{"compound": "CdNiPt2(010) slab", "space_group": "#12", "system": "5.5 Å film", "method": "DFT-LDA", "average distance from each atom to its closest neighbor [angstrom]": 2.539, "z_max − z_min of the slab's atomic positions [angstrom]": 4.512, "closest atom–atom distance [angstrom]": 2.439}
{"compound": "TaHfSe4", "space_group": "#10", "system": "2D sheet, 1 layer", "method": "DFT (PBEsol)", "remark": "doubtful", "near-Fermi-level density of states (DOS, window half-width ≈ 0.2 eV) [states/eV per atom]": 0.379}
{"compound": "Co2HfSi(110) slab", "space_group": "#123", "system": "5.9 Å film", "method": "DFT (PBEsol)", "workfunction [eV]": 4.14}
{"compound": "B3 MgTe(110) slab", "system": "16.1 Å film", "method": "DFT (PBE)", "ionization potential [eV]": 5.81}
{"compound": "AlGaN2", "space_group": "#156", "system": "Zn-for-Ga substitution (site 2 of 4), 25% Zn", "method": "DFT-LDA", "theoretical largest energy gap near the Fermi level [eV]": 1.958, "theoretical E_gap (HOMO-LUMO) [eV]": 0.000}
{"compound": "AlGa5Sb6", "space_group": "#8", "method": "PET-MAD-S 1.6 (machine-learned potential)", "ΔHf [eV atom⁻¹]": -0.24}
{"compound": "B2 MnNi(110) slab", "space_group": "#221", "system": "8.1 Å film", "method": "DFT (PBEsol)", "workfunction [eV]": 4.73}
{"compound": "Ga2InN3", "space_group": "#156", "system": "neutral N monovacancy (site 2 of 6), 36-atom cell", "method": "DFT (PBE)", "mean outward relaxation of the nearest neighbours around the defect [angstrom]": -0.003, "greatest distance moved by any host atom [angstrom]": 0.106}
{"compound": "Ge3As4", "space_group": "P31c", "system": "neutral As-on-Ge antisite (site 2 of 2), 28-atom cell, Ge-rich", "method": "MACE-MPA-0 (machine-learned potential)", "E_f [eV]": 0.14}
{"compound": "Ag3Na2Cl5", "space_group": "#12", "method": "DFT (PBEsol)", "remark": "doubtful", "hole effective mass (harmonic mean over directions) [m0]": 1.107}
{"compound": "AlTlF4", "space_group": "#123", "method": "DFT (PBEsol)", "relative permittivity εr (electronic contribution, averaged over directions)": 2.833, "static refractive index n(0) averaged over directions": 1.683, "extraordinary minus ordinary refractive index": -0.115}
{"compound": "TiSi4C5", "space_group": "R3m", "system": "neutral C interstitial, 40-atom cell, from the pure elements", "method": "DFT (PBEsol)", "E_f [eV]": 1.48}
{"compound": "SnTaZrSe6", "space_group": "#156", "system": "neutral Se self-interstitial, 36-atom cell", "method": "r2SCAN+D3(BJ)", "greatest distance moved by any host atom [angstrom]": 1.182}
{"compound": "ZrTiSi4", "space_group": "#6", "method": "SevenNet-l3i5 (machine-learned potential)", "cell volume per atom [A^3/atom]": 15.5}
{"compound": "La4N2Se3", "space_group": "Pnnm", "method": "MACE-MPA-0 (machine-learned potential)", "cell volume per atom [A^3/atom]": 26.4}
{"compound": "AlInO3", "space_group": "#12", "method": "PBE0@PBE", "theoretical bandgap [eV]": 5.03}
{"compound": "Sr2CsAsCl2", "space_group": "#187", "system": "neutral As monovacancy, 24-atom cell", "method": "DFT (PBEsol)", "remark": "doubtful: the moment doesn't fit the electron count, so bands are partly filled on this k-mesh", "net magnetic moment of the simulation cell (spin only) [μ_B]": 0.778, "maximum atom-resolved spin moment [μ_B]": 0.030}
{"compound": "ScCl3", "space_group": "#148", "method": "r2SCAN+rVV10", "remark": "doubtful", "electron band mass [m0]": 3.21}
{"compound": "InScGa2O6", "space_group": "#1", "method": "HSE06+D3(BJ)-ATM", "theoretical bandgap [eV]": 3.92}
{"compound": "CdI2-type MnI2", "system": "2D sheet, 3 layers", "method": "WC", "remark": "not the ground state", "net magnetic moment μ [Bohr magnetons per atom]": 1.67}
{"compound": "SnGeN2(010) slab", "space_group": "#46", "system": "7.7 Å film", "method": "MACE-MPA-0 (machine-learned potential)", "surface energy σ [J/m²]": 0.72}
{"compound": "MnVB2", "space_group": "#38", "method": "MACE-MPA-0 (machine-learned potential)", "lowest Γ-point phonon frequency excluding acoustic modes (imaginary reported as negative) [cm^-1]": 189.4}
{"compound": "K3Sb", "space_group": "P63/mmc", "system": "(0001) surface, 10.7 Å film", "method": "DFT-LDA", "ionization potential [eV]": 2.56, "expt.": "K3Sb (phase not stated): ionisation energy = 2.6 eV (film, photoelectric threshold energy, photoemission threshold)"}
{"compound": "Sn3S4Se2", "space_group": "#12", "system": "2D sheet, 1 layer", "method": "vdW-DF-C09", "cleaving energy [J/m²]": 0.36}
{"compound": "Ag4WO4", "space_group": "I4/mmm", "system": "(001) surface, 7.3 Å film", "method": "r2SCAN meta-GGA", "surface energy σ [J/m²]": 0.57}
{"compound": "Ta2NbN3", "space_group": "Amm2", "system": "(010) surface, 8.8 Å film", "method": "DFT (PBE)", "remark": "doubtful: it includes the strain energy of another functional's geometry", "surface energy σ [J/m²]": 3.07}
{"compound": "Al3Ga3As5Sb", "space_group": "#156", "system": "neutral Ga monovacancy (next to 3 As and 1 Sb), 48-atom cell", "method": "r2SCAN meta-GGA", "mean outward relaxation of the nearest neighbours around the defect [angstrom]": -0.229, "greatest distance moved by any host atom [angstrom]": 0.477}
{"compound": "wurtzite GaP(11-20) slab", "space_group": "#186", "system": "9.7 Å film", "method": "HSE06@PBE", "theoretical bandgap [eV]": 2.27, "expt.": "GaP (P63mc): band gap = 2.19 eV (nanostructure, film, 10 K, photoluminescence excitation)"}
{"compound": "Mo2W2Se3Te5", "space_group": "#6", "method": "DFT (PBE)", "near-Fermi-level density of states (DOS, window half-width ≈ 0.4 eV) [states/eV per atom]": 0.289}
{"compound": "beta-tin-type InSb(100) slab", "space_group": "#119", "system": "5.8 Å film", "method": "DFT (PBEsol)", "surface energy σ [J/m²]": 0.25}
{"compound": "ZnMgO2", "space_group": "#166", "system": "neutral Mg monovacancy, 32-atom cell, from the pure elements", "method": "WC", "remark": "doubtful: it includes the strain energy of another functional's geometry", "E_f [eV]": 8.09}
{"compound": "rutile MgF2", "system": "S-for-F substitution, under +1.5% of biaxial strain in the (001) plane, 1 in 16", "method": "PBE+D3(BJ)", "remark": "doubtful: it includes the strain energy of another functional's geometry", "ΔE_sub [eV]": 6.49}